Simulation summary

terbium diboride (TbB₂) (space group P6/mmm) was studied in RPBE, where its E_form equals -0.51 eV per atom. Within HSE06 with spin-orbit coupling, zirconium silicate (ZrSiO₄) (space group I4₁/amd) (on the r2SCAN structure) is found to have a theoretical minimum direct energy gap of 6.73 eV. 1T-platinum disulfide was studied in r²SCAN+rVV10 (remark: the highest polar mode's), where its ωTO(Γ) equals 327 cm^-1. Cd4As2I3 (space group Pa-3) was studied in revPBE, where its E_form equals -0.36 eV per atom. diamond cubic Si (space group Fd-3m) (on the r2SCAN structure) was studied in DD-r²SCANH, where its theoretical band gap equals 1.13 eV. As measured, Si (Fd-3m) has a band gap of 1.14 eV (diamond, 298 K). Within HSEsol, cubic strontium fluoride is found to have a C33 of 132 GPa, a C44 of 34.2 GPa and a C66 of 34.2 GPa. Measurements on SrF2 (Fm-3m) find a C44 of 31.87 GPa (single crystal, 300 K). Within MS2, Na₂In₂SiS₆ (space group Cc) is found to have a unit-cell parameter a of 12.002 Å, a lattice parameter b of 7.896 Å, a cell parameter along the c axis of 12.295 Å and an interaxial angle β of 108.09 degrees. Within LAK, tetragonal CsAuCl₃ perovskite is found to have an average volume per atom of 31.1 Å3/atom. Experimentally, it has a volume of 30.49 Å³/atom (diffraction). LiCa₃OsO₆ (space group R3̄c) was studied in MS2, where its speed of sound for longitudinal waves equals 6.12 km s⁻¹, its shear wave velocity equals 3.45 km s⁻¹ and its Debye temperature (ΘD) equals 498 K. antimony sulfobromide (SbSBr) (space group Pnma) was studied in RPBE (remark: it relaxed far from the starting structure), where its theoretical minimum direct energy gap equals 1.99 eV. Experimentally, it has a band gap of 2.2 eV (single crystal, photoconductivity spectrum). Within PBE0, A-type lanthanum oxide is found to have a K0 of 123 GPa. As measured, La2O3 (P-3m1) has a bulk modulus of 102 GPa (powder, high-pressure X-ray diffraction). Within LAK, calcium fluoride (CaF₂) (space group Fm3̄m) is found to have a unit-cell parameter a of 5.446 Å. Measurements on it find a = 5.46 Å (cubic). Within PET-OMAD, harmonic, on a structure that the potential relaxed and DFT didn't, wittichenite (BiCu₃S₃) (remark: without LO-TO splitting) is found to have an ω_max(Γ) of 361 cm^-1. Experiment gives BiCu3S3 (P212121) a highest zone-centre phonon of 331 cm⁻¹ (film, Raman). TlAsSe₂ (space group P2₁/c) was studied in HSEsol, where its unit-cell parameter a equals 6.223 Å, its lattice parameter b equals 23.654 Å, its cell parameter along the c axis equals 12.472 Å and its interaxial angle β equals 108.74 degrees. bismuth germanate (Bi₄Ge₃O₁₂) (space group I4̄3d) was studied in revTPSS, where its E_form equals -1.49 eV per atom. chalcopyrite silver aluminum sulfide was studied in r²SCANh, where its average volume per atom equals 21.2 Å3/atom. Experiment gives it a volume of 20.80 Å³/atom (diffraction). C15 YFe₂ was studied in BEEF-vdW, with its ensemble's spread, where its E_form equals -0.08 eV per atom. Within GGA-PBE, Ag (space group Fm-3m) is found to have a unit-cell parameter a of 4.149 Å. As measured, Ag (Fm-3m) has a = 4.09 Å (fcc). Within revPBE, KAg₂PS₄ (space group I4̄2m) is found to have a theoretical band gap of 1.31 eV. As measured, it has an optical gap of 2.92 eV (at an unstated temperature, from a Tauc plot). Within vdW-DF2, Th7Rh3 (space group P63mc) is found to have an E_form of -0.65 eV per atom. Experiment gives it a formation enthalpy of -757.3 kJ/mol (hexagonal, 298 K). monoclinic aluminum molybdate was studied in BLYP (remark: of the electrons alone, at long wavelengths), where its refractive index equals 1.76 and its birefringence equals 0.0230. Within HSEsol, SrTa2O6 (space group Pnma) is found to have a unit-cell parameter a of 10.971 Å, a lattice parameter b of 7.580 Å and a cell parameter along the c axis of 5.572 Å. As measured, SrTa2O6 (Pnma) has a = 11.013, b = 7.632, c = 5.621 Å (diffraction, on the paper's own axes). Within r²SCAN0, Eu3Fe5O12 (space group Ia-3d) is found to have a theoretical band gap of 4.30 eV. Within RPBE, klockmannite copper(II) selenide (space group P6₃/mmc) is found to have a unit-cell parameter a of 4.080 Å and a cell parameter along the c axis of 17.789 Å. As measured, it has a = 3.94, c = 17.25 Å (klockmannite, approximately B18 type, subcell; superstructure a'=12a). Within vdW-DF2, rock-salt strontium oxide (space group Fm3̄m) is found to have an E_form of -3.13 eV per atom. Experiment gives it a formation enthalpy of -592 kJ/mol (298 K). Within r²SCAN+D4, manganese tungstate (MnWO₄) (space group P2/c) (remark: in its own antiferromagnetic order) is found to have a net magnetic moment μ of 0.00 μB per atom. Within r²SCAN+D3, L12 scandium trialuminide is found to have an E_form of -0.49 eV per atom. In experiments on ScAl3 (Pm-3m), the formation enthalpy is -174 kJ/mol, or -0.451 eV/atom (L12 ordered cubic, 300 K). Within AM05, demicheleite-(Cl) (BiSCl) (space group Pnma) (remark: it relaxed far from the starting structure) is found to have an average volume per atom of 29.0 Å3/atom. In experiments on it, the volume is 25.33 Å³/atom (diffraction). Within HLE17, alpha-CoI2 (space group P-3m1) (on the r2SCAN+U+rVV10 structure) is found to have a theoretical minimum direct energy gap of 1.31 eV. Within r²SCAN0, rock-salt tin telluride (on the r2SCAN structure) is found to have a theoretical minimum direct energy gap of 0.84 eV. Experimentally, it has a band gap of 0.18 eV (NaCl type, at L). RbY(TeO₃)₂ (space group Pnma) was studied in r²SCAN, where its lattice parameter b equals 6.054 Å and its cell parameter along the c axis equals 8.685 Å. In the lab, it shows a = 13.728, b = 6.041, c = 8.632 Å (298 K, diffraction, on the paper's own axes). Within PBE0, CsSCN (space group Pnma) is found to have a theoretical minimum direct energy gap of 6.22 eV.